At the r2SCAN meta-GGA level, CaIr2P2 (No. 154) shows a net spin moment of 0.0 μB/atom. According to DD-RSH-CAM, lithium tetrahydroberyllate (No. 112) has a calculated energy gap of 8.4 eV. At the r2SCAN meta-GGA level, RbBaGaBi2 (C2/m) shows a net spin moment of 0.0 μB/atom. At the r2SCAN+U level, Na2NiTiO4 (No. 10) shows a density of 4.30 g/cm³ and a signed distance to the hull of all other phases (positive above) of 12 meV atom⁻¹. As measured, Na2NiTiO4 (NaFeO2 type, R-3m) has a density of 4.29 g/cm³ (X-ray density). According to r2SCAN+U+rVV10, LiFePO4 (Cmcm) has a density of 3.74 g/cm³. Experimentally, LiFePO4 (triphylite, Pnma) has a density of 3.58 g/cm³. According to rev-vdW-DF2, MgCl2·2H2O (No. 12) has a density of 1.93 g/cm³ and a signed distance to the hull of all other phases (positive above) of -3 meV atom⁻¹. At the DFT (PBE) level, gadolinium orthoferrite perovskite shows an enthalpy of formation of -2.4 eV per atom. Experimentally, it has a formation enthalpy of -1360 kJ/mol (298.15 K, solid-state electrochemical cells and DSC). At the HSE06 hybrid DFT level, CsLiZnO2 (No. 119) shows a calculated minimum direct band gap of 4.17 eV and a density of 5.14 g/cm³. At the r2SCAN meta-GGA level, TmMn6Ge6 (No. 191) shows a density of 8.28 g/cm³, a signed distance to the hull of all other phases (positive above) of 10 meV atom⁻¹ and an electronic density of states at the Fermi level N(E_F) of 0.24 per eV per atom. According to r2SCAN meta-GGA, zircon-type PaGeO4 has a maximum magnetic moment on an individual atom of 0.82 μ_B, a magnetization of 0.00 T and a lowest energy among non-FM spin configurations, referenced to FM of -3 meV per magnetic atom. According to r2SCAN meta-GGA, Rb7V2F11 (No. 139) has a volume per atom of 19 Å³/atom. According to PBE0, rock salt manganese(II) oxide (No. 225) has a maximum magnetic moment on an individual atom of 4.25 μ_B, a magnetization of 0.00 T and a lowest energy among non-FM spin configurations, referenced to FM of -88 meV per magnetic atom. In experiments on it, the ordered moment is 4.7 μB (rock-salt, for Mn).